According to revPBE+D3, Reuss's bound, as under hydrostatic pressure, KAl3S2O14H6 (space group R-3m) has a bulk modulus of 55 GPa. At the r²SCAN level, ε-FeSi (space group P213) shows a bulk modulus of 200 GPa. Experiment gives FeSi (P213) a bulk modulus of 160 GPa (B20, powder, neutron diffraction). At the optB86b-vdW level, Pb5Ge3O11 (space group P3) shows a bulk modulus of 39 GPa. In the lab, it shows a bulk modulus of 39.51 GPa (trigonal, single crystal, 298 K, Hill average of single-crystal constants, adiabatic, ultrasonic pulse). According to GGA-PBE, AlTa4C3 (space group P6_3/mmc) has a bulk modulus of 238 GPa. As measured, it has a bulk modulus of 261 GPa (high-pressure X-ray diffraction). According to PET-OMat, Reuss's bound at 300 K, on a structure that the potential relaxed and DFT didn't, barite (BaSO4) has a bulk modulus of 44 GPa. In experiments on it, the bulk modulus is 58 GPa. At the LAK level, helvine (Mn4Be3Si3O12S) shows a bulk modulus of 124 GPa. In experiments on it, the bulk modulus is 111 GPa (helvite, single crystal, single-crystal compression). At the LDA level, zircon VErO4 shows a bulk modulus of 162 GPa. As measured, it has a bulk modulus of 134 GPa (single crystal, single-crystal XRD in helium). At the PET-MAD, Reuss's bound at 300 K, on a structure that the potential relaxed and DFT didn't level, phenakite (Be2SiO4) shows a bulk modulus of 176 GPa. Experiment gives Be2SiO4 (R-3) a bulk modulus of 208.6 GPa (phenakite, 298 K). At the r²SCAN+D3 level, CsCl-type NH4Cl (space group P-43m) shows a bulk modulus of 28 GPa. In the lab, NH4Cl (solid, Pm-3m) shows a bulk modulus of 19.1 GPa (single crystal, 298 K, from single-crystal elastic constants, cubic). At the optB86b-vdW, Reuss's bound, as under hydrostatic pressure level, Bi5Ti3Cs (space group P6/mmm) shows a bulk modulus of 24 GPa. At the BLYP level, hcp Mg shows a bulk modulus of 31 GPa. Experiment gives it a bulk modulus of 35 GPa (hcp, 298 K). According to PBE0, Ca5P3O12F (space group P6_3/m) has a bulk modulus of 88 GPa. As measured, it has a bulk modulus of 94 GPa (apatite, powder, natural mineral, isotropic compact, extrapolated from high pressure to full density, ultrasonic wave propagation). At the AM05, Reuss's bound, as under hydrostatic pressure level, calcite-type MnCO3 shows a bulk modulus of 97 GPa. In experiments on it, the bulk modulus is 107 GPa. According to PBE+D3, Reuss's bound, as under hydrostatic pressure, Cs2W3O12Te (space group P6_3) has a bulk modulus of 43 GPa. According to vdW-DF2, chalcopyrite CuGaS2 (space group I-42d) has a bulk modulus of 59 GPa. In experiments on it, the bulk modulus is 94 GPa (chalcopyrite). According to RPBE, GdFe3(BO3)4 (space group R32) has a bulk modulus of 142 GPa.